DFT results

compound, symmetry, case, observed, method, remark, result
PtBi2, Pa-3, on the lattice of PtSb2, -, DFT (LDA), -, density of states within about 0.4 eV of the Fermi level 0.268 states/eV per atom
osmium diphosphide, Immm, -, -, DFT (LDA), -, density of states within about 0.4 eV of the Fermi level 0.468 states/eV per atom
Ga4Sb3As, P-43m, -, -, DFT-PBEsol, -, density of states within about 0.4 eV of the Fermi level 0.040 states/eV per atom; shear modulus (Hill average) 32.77 GPa; Young's modulus (Hill average) 82.04 GPa; highest zone-centre vibration of the computed cell 230.2 cm⁻¹; energy of mixing from GaSb and GaAs in the F-43m structure 21.43 meV/atom; Poisson's ratio (Hill average) 0.252
Mg4Rh3Au, Im-3m, -, -, DFT-PBEsol, -, density of states within about 0.4 eV of the Fermi level 0.448 states/eV per atom; shear modulus (Hill average) 57.73 GPa; Young's modulus (Hill average) 149.6 GPa; highest zone-centre vibration of the computed cell 329.5 cm⁻¹; energy of mixing from MgRh and MgAu in the Pm-3m structure -38.21 meV/atom; Poisson's ratio (Hill average) 0.296
Sc2CuAu, P4/mmm, -, -, rSCAN, -, density of states within about 0.4 eV of the Fermi level 0.692 states/eV per atom
YZrB4, Pmmm, -, -, DFT-PBEsol, -, density of states within about 0.4 eV of the Fermi level 0.216 states/eV per atom; shear modulus (Hill average) 200.9 GPa; Young's modulus (Hill average) 456.2 GPa; highest zone-centre vibration of the computed cell 779.8 cm⁻¹; energy of mixing from YB2 and ZrB2 in the P6/mmm structure 15.01 meV/atom; Poisson's ratio (Hill average) 0.135
HfNbC2, P4/mmm, 1 + 1 superlattice, -, WC, doubtful, density of states within about 0.4 eV of the Fermi level 0.292 states/eV per atom
pyrite-type gold diantimonide, -, at 8 GPa, -, DFT-PBE, -, density of states within about 0.4 eV of the Fermi level 0.391 states/eV per atom
Y2HfB6, R-3m, -, -, DFT-PBE, -, density of states within about 0.4 eV of the Fermi level 0.266 states/eV per atom; energy of mixing from YB2 and HfB2 in the P6/mmm structure 30.66 meV/atom
rock-salt hafnium nitride, Fm-3m, -, "HfN (Fm-3m): plasma energy = 8.09 eV (film, 295 K, Drude-Lorentz fit to published optical spectra)", DFT-r2SCAN, -, "density of states within about 0.4 eV of the Fermi level 0.292 states/eV per atom; Drude plasma energy (mean over directions) 9.344 eV; resistivity times mean free path, ρλ (mean over directions) 6.582 10⁻¹⁶ Ω m²"
KBa3, Fm-3m, -, -, optB88-vdW, -, density of states within about 0.4 eV of the Fermi level 1.418 states/eV per atom; energy of mixing from K and Ba in the Im-3m structure 78.40 meV/atom
MgBe7, P-6m2, -, -, DFT-PBE, doubtful, density of states within about 0.4 eV of the Fermi level 0.100 states/eV per atom